Simulation summary

When germanium ditelluride (space group P21/c, no. 14) (at 3 GPa) is calculated with rVV10 (remark: without LO-TO splitting), the highest zone-center phonon frequency is 215 cm-1. When RbBaBO3 (space group C2/m, no. 12) is calculated with LDA, the calculated band gap is 3.13 eV. When TiS2 (space group P42/mnm) is calculated with HISS, the lowest optical phonon at the zone centre (negative if imaginary) is 48.72 cm⁻¹. When Ba2Cu2CoO2S2 (space group I4/mmm, no. 139) is calculated with PBEsol+SOC, the density of states within about 0.2 eV of the Fermi level is 0.375 states/eV per atom, the largest spin moment on one atom is 1.816 μB and the largest orbital moment on one atom, in size is 0.082 μB. Experiment gives it an ordered moment of 4.45 μB (for Co, powder neutron diffraction). We ran optB88-vdW on NiC2N2SeS (space group Cm, no. 8) and found that its net magnetic moment is 0.29 μB/atom. We ran PBEsol+DMFT on C15 Laves phase TaV2 and found that its largest lasting moment of a d shell in the paramagnet is 0.213 μB, its largest instantaneous moment of a d shell is 1.868 μB and its mass enhancement of the quasiparticles is 1.164. When Ti3N2 (space group R3m, no. 160) is calculated with r2SCAN+rVV10, the volume is 11.2 Å³/atom. When lead diselenide (space group Pa-3, no. 205) is calculated with r2SCAN+rVV10, the calculated smallest direct gap is 0.811 eV. We ran r2SCAN on Hf2ZrTiO8 (space group Cmm2, no. 35) and found that its formation energy is -3.61 eV/atom. We ran LDA on AlScZr2 (space group Pmm2, no. 25) and found that its density of states within about 0.2 eV of the Fermi level is 1.098 states/eV per atom and its mean Fermi velocity is 2.477 10⁵ m/s. We ran PET-OMAD-S (machine-learned potential) on SrMgCu2Ge2 (space group P-3m1) and found that its volume is 18.5 Å³/atom. When Co8AgPd (space group C2/m, no. 12) is calculated with EAM (force field), the volume is 12.3 Å³/atom. When NbRh4Al5 (space group P4/mmm, no. 123) is calculated with BEEF-vdW, the formation energy is -0.93 eV/atom. When YZrCu2 (space group Fm-3m) is calculated with HSE06 (remark: doubtful; without LO-TO splitting), the highest zone-center phonon frequency is 188 cm-1. When distrontium germanide (space group Fm-3m, no. 225) is calculated with GLLB-SC, the calculated smallest direct gap is 1.153 eV. We ran LDA on wurtz-stannite Ag2CdSiS4 (+1.6% biaxial strain parallel to (010)) and found that its calculated band gap is 0.83 eV. Experimentally, unstrained Ag2CdSiS4 (Pmn21) has a band gap of 2.56 eV (powder, diffuse reflectance). When fluorite cadmium fluoride is calculated with BEEF-vdW, the calculated band gap is 3.04 eV. When CdF2 (Fm-3m) is measured, the band gap is 8.0 eV (approximate). When aluminum niobate (space group F-43m, no. 216) (at 8 GPa) is calculated with HSE06, the calculated band gap is 6.66 eV. We ran r2SCAN on InGa (space group P4/mmm) (on the lattice of InSn) (remark: doubtful) and found that its mean Fermi velocity is 12.86 10⁵ m/s. We ran MACE-MPA-0 (machine-learned potential) on CaCu2As2 (space group P-3m1, no. 164) and found that its elastic constant C44 is 21.27 GPa, its Poisson's ratio (Hill average) is 0.334, its longitudinal speed of sound in a polycrystal is 4.176 km/s, its transverse speed of sound in a polycrystal is 2.086 km/s and its elastic Debye temperature is 258.4 K. We ran r2SCAN on InGa4As2P3 (space group R3m, no. 160) and found that its calculated smallest direct gap is 1.145 eV. When LaCu5 (space group F-43m) is calculated with PBEsol, the density of states within about 0.2 eV of the Fermi level is 0.491 states/eV per atom, the shear modulus (Hill average) is 32.34 GPa, the Young's modulus (Hill average) is 88.64 GPa, the elastic constant C11 is 159.2 GPa, the elastic constant C12 is 91.61 GPa and the elastic constant C44 is 31.39 GPa. When Mg3Hf4Zr2 (space group P-1, no. 2) (at 4 GPa) is calculated with HISS, the calculated band gap is 0.00 eV. When Cs3Br2Cl (space group Cmcm, no. 63) is calculated with DSH, the calculated band gap is 7.70 eV.